DFT results

At the r2SCAN level, FeB-type CuY (Pnma, #62) shows an atomic volume of 21.5 Å³/atom.

According to r²SCAN+rVV10, SeTe3 (C2/m, #12) has an atomic volume of 29.6 Å³/atom.

According to r2SCAN, CaCd2P2 (P-3m1) has an atomic volume of 22.4 Å³/atom. Experiment gives CaCd2P2 (P-3m1) a volume of 22.28 Å³/atom (diffraction).

According to r²SCAN+rVV10, rocksalt lanthanum antimonide (Fm-3m, #225) has an atomic volume of 34.8 Å³/atom. When it is measured, the volume is 33.93 Å³/atom (diffraction).

According to r²SCAN+rVV10, HfSbTe (Immm) has an atomic volume of 25.1 Å³/atom.

At the r2SCAN level, Au2C2NbTi3 (P3m1, #156) shows an atomic volume of 14.1 Å³/atom.

At the r²SCAN+rVV10 level, KSnS3 (P-1) shows an atomic volume of 26.2 Å³/atom.

At the r2SCAN level, NbTi8 (I4/mmm, #139) shows an atomic volume of 17.4 Å³/atom.

According to r²SCAN+rVV10, SSe4Zn5 (I-4, #82) has an atomic volume of 21.8 Å³/atom.

At the r2SCAN level, GeHoNi (Pnma, #62) shows an atomic volume of 17.3 Å³/atom.

At the r2SCAN level, B2CaLi4O6 (Pnnm, #58) shows an atomic volume of 9.9 Å³/atom.

According to r2SCAN, CaO3Zn2 (Imm2, #44) has an atomic volume of 13.4 Å³/atom.

According to r2SCAN, Ni2Ga (P63/mmc) has an atomic volume of 11.4 Å³/atom.

According to r2SCAN, Na3O4Zn2 (Pnnm, #58) has an atomic volume of 12.3 Å³/atom.

At the r2SCAN level, Sc2BiAs (P63/mmc) shows an atomic volume of 23.8 Å³/atom.

According to PBEsol, Al8Cr4Er (I4/mmm, #139) has an atomic volume of 15.2 Å³/atom.

At the r²SCAN+U level, Ca2NiO6Te (P21/c, #14) shows an atomic volume of 11.6 Å³/atom.

At the rev-vdW-DF2 level, GeTe3 (P3m1) shows an atomic volume of 30.0 Å³/atom.

At the r²SCAN+rVV10 level, ZnSnSbP (I212121) shows an atomic volume of 26.5 Å³/atom.

According to r2SCAN, L21 AlFe2Mn (spin polarization neglected) has an atomic volume of 10.8 Å³/atom.

According to r2SCAN, Ir12Mg2Si7 (P-6, #174) has an atomic volume of 14.6 Å³/atom.

According to r²SCAN+U, BiCu7O12 (Im-3, #204) has an atomic volume of 9.7 Å³/atom.

According to r2SCAN, CuPt2Zr (P4/mmm, #123) has an atomic volume of 15.7 Å³/atom.

At the r²SCAN+rVV10 level, MgGeP2 (I-42d) shows an atomic volume of 21.9 Å³/atom.

At the r2SCAN level, BiTh (Fm-3m, #225) shows an atomic volume of 34.2 Å³/atom.

According to r2SCAN, FeNi7 (P4/mmm, #123) has an atomic volume of 10.7 Å³/atom.

At the r2SCAN level, Zr6ZnSn (Pm-3) shows an atomic volume of 21.6 Å³/atom.

At the r²SCAN+rVV10 level, ReSTe (F-43m, #216) shows an atomic volume of 21.3 Å³/atom. Measurements on it find a volume of 21.11 Å³/atom (296 K, diffraction).

According to r2SCAN, zincochromite (zinc chromite) has an atomic volume of 10.3 Å³/atom. As measured, it has a volume of 10.32 Å³/atom (298 K, diffraction).

According to r2SCAN, β-zirconium monosilicide has an atomic volume of 17.6 Å³/atom. As measured, ZrSi (Cmcm) has a volume of 17.49 Å³/atom (diffraction).

At the r2SCAN level, Na2S2Zn (Ibam, #72) shows an atomic volume of 20.9 Å³/atom.

According to r²SCAN+rVV10, Ba2SiSe3S (P21) has an atomic volume of 29.2 Å³/atom.